First-principles data

Co4Sc4Ge7 in I4/mmm by DFT-r2SCAN → mean atomic volume 15 A^3/atom
InAu5Cu2 in I4/mmm by DFT-r2SCAN → mean atomic volume 17 A^3/atom
Ba2LaAg6 in P6/mmm by DFT-r2SCAN → mean atomic volume 28 A^3/atom
Ba7Bi4O in C2/m by r2SCAN+rVV10 → mean atomic volume 44 A^3/atom
BaNiP2O8 in P-3 by r2SCAN+U → mean atomic volume 12 A^3/atom
Sr4AsSe2Cl in I4/mmm by r2SCAN+rVV10 → mean atomic volume 30 A^3/atom
Cu7Ag in Cmmm by DFT-r2SCAN → mean atomic volume 12 A^3/atom
InZnMg in P63/mmc by DFT-r2SCAN → mean atomic volume 20 A^3/atom
LaPd5As in P4/mmm by DFT-r2SCAN → mean atomic volume 18 A^3/atom
In6SnBi4 in P-6m2 by r2SCAN+rVV10 → mean atomic volume 29 A^3/atom
Sn6Fe6Ho in Immm by DFT-r2SCAN → mean atomic volume 17 A^3/atom [observed: volume = 17.12 Å³/atom (diffraction)]
Al2ZnNi5 in Cmmm by DFT-r2SCAN → mean atomic volume 11 A^3/atom